Computed values

| formula | symmetry | system | method | remark | result | measured |
|---|---|---|---|---|---|---|
| hafnium zirconium oxide HfZrO4 | Cmmm | - | DFT-LDA | - | computed smallest direct gap 3.570 eV | - |
| hafnium niobium phosphide HfNb2P | Cmcm | under biaxial strain of +4.5% in the (001) plane | DFT (r2SCAN) | - | electronic DOS in a window of about ±0.2 eV centered on the Fermi energy 0.419 states/eV per atom; energy relative to the unstrained structure 60.98 meV atom⁻¹; direction-averaged in-plane stress σip (positive for tension) 11.83 GPa | - |
| Cu4Cd2HfSnS8 | Amm2 | under uniaxial strain of -0.8% in the [100] direction | DFT (PBEsol) | - | computed smallest direct gap 0.411 eV | - |
| Hf-Ta-Mo compound HfTa3Mo4 | P4/mmm | - | TPSS | - | electronic DOS in a window of about ±0.2 eV centered on the Fermi energy 0.955 states/eV per atom | - |
| Si2C3 | Imm2 | under an applied pressure of 1 GPa | r2SCAN+rVV10 | - | electronic DOS in a window of about ±0.2 eV centered on the Fermi energy 0.127 states/eV per atom | - |
| Ti-Pt-Al compound TiPt2Al | P4/mmm | - | LAK | - | electronic DOS in a window of about ±0.2 eV centered on the Fermi energy 0.718 states/eV per atom; average band velocity magnitude at EF 3.650 10⁵ m/s | - |
| Se2O | C2 | - | r2SCAN+D3(BJ) | - | computed band-gap energy 1.31 eV | - |
| Ba4Au2AsP | P2/m | - | DFT (PBEsol) | doubtful | hole conductivity effective mass (directional harmonic mean) 0.772 m_0 | - |
| Pb2Mg6Se4Te3S | Fmm2 | under biaxial strain of -3% in the (001) plane | PBEsol+D3(BJ) | doubtful | hole conductivity effective mass (directional harmonic mean) 0.819 m_0 | - |
| vanadium germanide V5Ge3 | P63/mcm | under uniaxial strain of +2% in the [1-100] direction | DFT (r2SCAN) | doubtful | a-axis lattice constant 7.358 angstrom; c 4.939 angstrom; ρ 6.876 g/cm3; average distance from each atom to its closest neighbor 2.481 angstrom; d_min(Ge–first shell) 2.477 angstrom; distance from germanium to the furthest atom in its first coordination sphere 2.972 angstrom | unstrained V5Ge3 (P63/mcm): a = 7.277, c = 4.963 Å (diffraction) |
| Ti-Cd compound Ti2Cd | P63/mmc | - | HSE03 | - | mean atomic volume 18.5 Å3/atom | Ti2Cd (I4/mmm): volume 18.36 Å³/atom (diffraction) |
| SbPTe3 | C2/m | - | PET-MAD-S 1.6 (machine-learned potential) | doubtful: it includes the strain energy of another functional's geometry | ΔHf 0.02 eV atom⁻¹ | - |
| C6H11NO5 | P1 | under uniaxial strain of +1.5% in the [010] direction | rVV10 | - | mean atomic volume 8.1 Å3/atom | unstrained C6H11NO5 (P1): volume 8.15 Å³/atom (150 K, diffraction) |
| Ta2CrMo | P4/mmm | - | r2SCAN+rVV10 | - | electronic DOS in a window of about ±0.2 eV centered on the Fermi energy 0.881 states/eV per atom; average band velocity magnitude at EF 5.304 10⁵ m/s | - |
| Cr-Pt compound Cr3Pt7 | C2/m | - | DFT (r2SCAN) | - | mean atomic volume 14.8 Å3/atom | - |
| magnesium gallium nitride Mg2Ga6N | Fm-3m | - | rMS-RPBEl | doubtful | electronic DOS in a window of about ±0.2 eV centered on the Fermi energy 0.334 states/eV per atom | - |
| Ag2HgSiSe4 | Pmn21 | - | hybrid DFT (HSE06) | - | computed smallest direct gap 1.034 eV; median of the optical transition energies 5.253 eV | - |
| lead mercury selenide PbHgSe2 | P4/mmm | - | DFT (PBEsol) | - | electronic DOS in a window of about ±0.2 eV centered on the Fermi energy 0.329 states/eV per atom | - |
| Y-Pd-Zn compound Y3PdZn2 | P4/mmm | under uniaxial strain of +2.4% in the [001] direction | AM05 | - | electronic DOS in a window of about ±0.2 eV centered on the Fermi energy 0.744 states/eV per atom | - |
| MoPb3S6Se2 | C2/m | - | DFT (r2SCAN) | - | ρ 5.539 g/cm3; average distance from each atom to its closest neighbor 2.566 angstrom; a-axis lattice constant 13.13 angstrom; cell parameter along the b axis 7.802 angstrom; c 7.477 angstrom; β angle of the conventional unit cell 123.3 degrees | - |
| CO2-III | - | - | r2SCAN+D3(BJ) | doubtful: two programs disagree under rVV10 | mean atomic volume 13.9 Å3/atom | CO2 (Pa-3): volume 14.82 Å³/atom (150 K, diffraction) |
| hexagonal WC | P-6m2 | +1.5% uniaxial strain along [11-20] | PET-OMat-S (machine-learned potential) | - | energy relative to the unstrained structure 4.364 meV atom⁻¹; σ (uniaxial, tension positive) 8.746 GPa | - |
| barium platinum germanide BaPtGe2 | R-3m | - | DFT (PBEsol) | - | electronic DOS in a window of about ±0.2 eV centered on the Fermi energy 0.381 states/eV per atom; average band velocity magnitude at EF 5.825 10⁵ m/s | - |
| Hf-Ti-Cr compound HfTiCr4 | Pmma | - | hybrid DFT (HSE06) | - | computed band-gap energy 0.00 eV | - |
| Cs2Rb2KCuSb2 | R-3m | under biaxial strain of +1% in the (10-10) plane | DFT (r2SCAN) | - | effective mass of electrons 0.22 m_0 | - |
| Mn-Fe compound MnFe7 | Fm-3m | - | DFT (PBEsol) | doubtful: a reported test of magnetic order or of stability may not show what is said of it | net spin moment 0.19 μ_B/atom | - |
| Mn-Co compound MnCo | Pm-3m | uniaxial strain ∥ [001]: +4.5%, transverse dimensions constant | MEAM (force field) | - | energy relative to the unstrained structure 11.44 meV atom⁻¹; σ (uniaxial, tension positive) 6.723 GPa | - |
| GeCO4 | I-4 | - | DFT (PBEsol) | - | Hill-averaged shear modulus GH 37.88 GPa; E_Hill 94.28 GPa; single-crystal elastic constant C11 119.4 GPa; single-crystal elastic constant C12 3.62 GPa; single-crystal elastic constant C13 54.05 GPa | - |
| In3AlN2As2 | Pmm2 | - | OFR2 | - | mean atomic volume 19.6 Å3/atom | - |
| cesium gold iodide Cs3Au2I | C2/c | - | PET-MAD-S 1.6 (machine-learned potential) | - | mean atomic volume 50.6 Å3/atom | - |
| copper bismuth telluride CuBiTe2 | I-42d | - | SevenNet-0 (machine-learned potential) | - | single-crystal elastic constant C44 4.42 GPa; Poisson's ratio νH in the Hill approximation 0.450; isotropic aggregate VP 2.607 km s⁻¹; transverse elastic wave velocity in the polycrystal 0.785 km s⁻¹; ΘD (elastic) 81.97 K | - |
| zinc germanide Zn2Ge3 | C2/m | - | DFT (PBEsol) | - | ΔHf 0.19 eV atom⁻¹ | - |